Computed values

compound, symmetry, method, remark, result, experimental value
lithium metagermanate, Cmc2_1, r²SCAN, the highest polar mode's, long-wavelength transverse optical (TO) phonon frequency 830 1/cm, -
BN, F-43m, r²SCAN+D3, -, static dielectric constant ε_0 6.9, "static permittivity = 7.1 (300 K, infrared reflectivity)"
LaRhO3, Pnma, LDA, -, unit-cell parameter a 5.708 Å; length of lattice vector b 7.771 Å; c-axis length 5.383 Å, "a = 3.94 Å (perovskite, only a listed, on the paper's own axes)"
Fe2B2O5, P-1, revTPSS, -, formation enthalpy -1.68 eV/atom, -
Sc3CrO6, R-3, HSEsol, -, highest Γ phonon frequency (with NAC) 764 1/cm, -
Re2P, Pnma, HSEsol, -, isotropic shear modulus 223 GPa; aggregate Young's modulus 554 GPa; isotropic Poisson's ratio 0.240; elastic stiffness c11 755 GPa; elastic stiffness c12 234 GPa; elastic stiffness c13 227 GPa, -
LiBH4, Pnma, "BEEF-vdW, with its ensemble's spread", -, formation enthalpy -0.33 eV/atom, "formation enthalpy = -184 kJ/mol, or -0.318 eV/atom (298 K)"
Rh2S3, Pbcn, rev-vdW-DF2, -, unit-cell parameter a 8.504 Å; length of lattice vector b 6.015 Å; c-axis length 6.159 Å, "a = 8.462, b = 5.985, c = 6.138 Å (diffraction, on the paper's own axes)"